Calculations on ZnTe (space group F-43m) (-3% biaxial strain in the (110) plane, other dimensions held) with GGA-PBE (remark: doubtful) yield a static relative permittivity of 11.1. In experiments on unstrained ZnTe (cubic, F-43m), the static permittivity is 10.4 (300 K). With r²SCAN, we obtain for Ge7S3Se4 (space group R3m) (R3m order with 14% unlike pairs) (remark: doubtful: it includes the strain energy of another functional's geometry) a relative energy vs. the R3m ordering with 29% heteroatomic pairs of 0.093 meV/atom. With LDA, we obtain for InB7N8 (space group Cmm2) (at 8 GPa) (remark: doubtful) a harmonic mean of the directional hole effective masses of 0.706 m_e. With r²SCAN, we obtain for InH2F (space group P4/mmm) (uniaxially strained by +1.5% along [001], zero transverse strain) a mean density of states in a window of roughly ±0.2 eV centred on EF of 0.059 states/eV per atom, an elastic strain energy of 2.178 meV/atom and a tension-positive uniaxial stress of 3.395 GPa. Calculations on PbSnGe2Si16 (space group Pm) ((001) in-plane biaxial strain of +4.5%) with GGA-PBE yield a mean atomic volume of 23.9 Å^3/atom. Calculations on GaAlIn2O6 (space group Cm) ((100) in-plane biaxial strain of -3%) with GGA-PBEsol yield a length of lattice vector a of 13.25 Å, a lattice parameter b of 3.101 Å, a c-axis lattice parameter of 5.782 Å, a calculated density of 5.986 g/cm³, a mean nearest-neighbor separation of 1.856 Å and a shortest bond length from O to its first coordination sphere of 1.752 Å. With SCAN, we obtain for WSnO5 (space group I4mm) a CBM effective mass of 1.37 m_e. With GGA-PBEsol, we obtain for BiMgCaF (space group P4/nmm) a Debye temperature ΘD from the average sound velocity of 238.3 K. Calculations on AlB2-type TiB2 with GGA-PBEsol yield a formation energy of -1.13 eV atom⁻¹. In the lab, it shows a formation enthalpy of -298.9 kJ/mol, or -1.033 eV/atom (SHS calorimetry). Calculations on HgLiB2C2 (space group P-3m1) (at 2 GPa) with PBE+D4 yield a mean density of states in a window of roughly ±0.2 eV centred on EF of 0.236 states/eV per atom. With r²SCAN, we obtain for In4P2AsSb (space group P-4m2) a softest optical mode frequency at q = 0 (negative if unstable) of 42.34 cm⁻¹. With PBE+D3(BJ), we obtain for CuBr (space group P63/mmc) a length of lattice vector a of 4.134 Å, a c-axis lattice parameter of 5.775 Å, a calculated density of 5.574 g/cm³, a mean nearest-neighbor separation of 2.387 Å and a shortest distance between copper and a neighbouring atom of 2.387 Å. In experiments on CuBr (F-43m), the density is 5.1 g/cm³. Calculations on GaIn4P3Sb2 (space group R3m) ((0001) in-plane biaxial strain of +0.75%) with GGA-PBEsol yield an elastic strain energy of 1.007 meV/atom and a ⟨σ∥⟩ (tension positive) of 0.795 GPa. Calculations on VInCs4P4 (space group I222) with MACE-MPA-0 (machine-learned potential) yield a mean atomic volume of 35.2 Å^3/atom. With PET-OMAD-S (machine-learned potential), we obtain for Sn2Sc2Ca (space group P4mm) a Voigt–Reuss–Hill shear modulus of 10.62 GPa, a Hill-averaged Young's modulus of 28.61 GPa, an elastic stiffness coefficient c11 of 60.41 GPa, an elastic stiffness coefficient c12 of 6.34 GPa, an elastic stiffness coefficient c13 of 26.52 GPa and an elastic stiffness coefficient c33 of 41.14 GPa. Calculations on Cs2HgO2 (space group I4/mmm) (-1% biaxial strain in the (001) plane) with PET-MAD-S 1.6 (machine-learned potential) yield a mean atomic volume of 28.1 Å^3/atom. When unstrained Cs2HgO2 (I4/mmm) is measured, the volume is 27.46 Å³/atom (diffraction).